Simulation summary

1. BaPbTeO₆ (space group #149): TASK calculated direct gap Eg,dir 2.974 eV
2. SnPt₃S₈ (space group #12): HSE calculated direct gap Eg,dir 1.860 eV
3. In3GaTa4O16 (space group C2): MS2 calculated direct gap Eg,dir 4.084 eV
4. BaGaCuS₃ (space group #63), on the lattice of BaScCuS3: HSE calculated direct gap Eg,dir 0.560 eV
5. Sc₂Si₄O₁₁ (space group #2): evGW0@r2SCAN calculated direct gap Eg,dir 7.571 eV
6. LaAgSeSO8 (space group P3m1): HSEsol calculated direct gap Eg,dir 4.883 eV
7. Cd₂InBiO₆ (space group #146): QSGW calculated direct gap Eg,dir 2.029 eV
8. cubic CaSiO₃ perovskite (space group #221): TASK calculated direct gap Eg,dir 7.436 eV
9. ε-InSe (space group #187): GW (G₀W₀@HSE06) calculated direct gap Eg,dir 1.570 eV; vs measured: band gap 1.31 eV (4 K, near-band-edge photoluminescence peak)
10. famatinite-type In₀.₇₅Ga₀.₂₅As (space group #121): rSCAN calculated direct gap Eg,dir 0.189 eV; vs measured: In0.75Ga0.25As (alloy, F-43m): band gap 0.57 eV (12 K, band-to-band photoluminescence peak)
11. In3Al2P3As2 (space group R3m), -2.4% biaxial strain in the (0001) plane: r²SCAN calculated direct gap Eg,dir 1.077 eV
12. C₄H₁₂F₄O₂Se₂Sn₂ (space group #2), at 8 GPa: B1WC calculated direct gap Eg,dir 4.616 eV
13. ordered CaBiO₂I₀.₂₅Br₀.₇₅ (space group #8), -1% biaxial strain in the (010) plane: GGA-PBEsol calculated direct gap Eg,dir 3.195 eV
14. Be₃N₂ (space group #194), -1.5% biaxial strain in the (0001) plane: HSE calculated direct gap Eg,dir 6.220 eV, hole effective mass (harmonic mean over directions) 0.751 m_e, elastic strain energy 6.188 meV per atom, mean in-plane stress (negative in compression) -9.901 GPa; vs measured: Be3N2 (Ia-3): band gap 3.8 eV (film, ellipsometry)
15. POCl₃ (space group #31), at 1.5 GPa: B3LYP calculated direct gap Eg,dir 6.780 eV, median optical excitation energy 12.38 eV
16. LiSr₂AuO₄ (space group #123), -2% biaxial strain in the (001) plane: HSE calculated direct gap Eg,dir 3.138 eV, hole effective mass (harmonic mean over directions) 1.300 m_e, elastic strain energy 10.93 meV per atom, mean in-plane stress (negative in compression) -6.227 GPa
17. Ba₂Lu₂Se₅ (space group #46): HSE calculated direct gap Eg,dir 2.579 eV
18. Ba3Pb5O8 (space group I4mm): HSE calculated direct gap Eg,dir 2.750 eV, hole effective mass (harmonic mean over directions) 1.856 m_e, median optical excitation energy 6.083 eV
19. Zn₂SiO₄-V, -3% biaxial strain in the (001) plane: HSE calculated direct gap Eg,dir 4.473 eV, elastic strain energy 18.28 meV per atom, mean in-plane stress (negative in compression) -10.14 GPa; vs measured: unstrained Zn2SiO4 (willemite, R-3): band gap 5.4 eV
20. Pb5S3Se2 (space group Immm): HSE calculated direct gap Eg,dir 0.681 eV
21. CH₄N₂Se (space group #26), on the lattice of CH4N2S: evGW0@r2SCAN (remark: doubtful: a control may not isolate what it is meant to, or may not be quite as described) calculated direct gap Eg,dir 5.512 eV
22. ordered Mg₀.₇₅Cd₀.₂₅F₂ (space group #65), +3% biaxial strain in the (100) plane: DFT-LDA calculated direct gap Eg,dir 4.843 eV
23. HfMnRhGe (space group F-43m): revPBE0 calculated direct gap Eg,dir 2.170 eV
24. Sc₂S₂Se (space group #71): HSE calculated direct gap Eg,dir 2.604 eV
25. ordered Sc₂.₅Al₀.₅BN₄ (space group #156), at 3 GPa: GGA-PBEsol calculated direct gap Eg,dir 2.553 eV
26. ordered Sn₀.₈Ge₀.₂Te (space group #79): WC calculated direct gap Eg,dir 0.610 eV
27. Hf₂TiS₄Se₂ (space group #8), +0.5% biaxial strain in the (001) plane: HSE06+D3 calculated direct gap Eg,dir 1.174 eV, elastic strain energy 0.424 meV per atom, mean in-plane stress (negative in compression) 0.796 GPa
28. Pb4CdS3Se2 (space group R3m), +0.75% biaxial strain in the (11-20) plane: HSE calculated direct gap Eg,dir 1.022 eV, elastic strain energy 0.634 meV per atom, mean in-plane stress (negative in compression) 0.567 GPa
29. MgPb3Se2Te2 (space group R3m), -1% biaxial strain in the (10-10) plane: GGA-PBEsol calculated direct gap Eg,dir 0.479 eV
30. Nb₂Rh₂AlSb (space group #122): DFT-LDA (remark: doubtful: the gap is so narrow that the bands may be crossed or inverted) calculated direct gap Eg,dir 0.129 eV
31. C₄H₄Cl₂ (space group #2): rVV10 calculated direct gap Eg,dir 2.580 eV
32. Tl₂PdF₃I (space group #38), on the lattice of Cs2PdF3I: HSE calculated direct gap Eg,dir 2.169 eV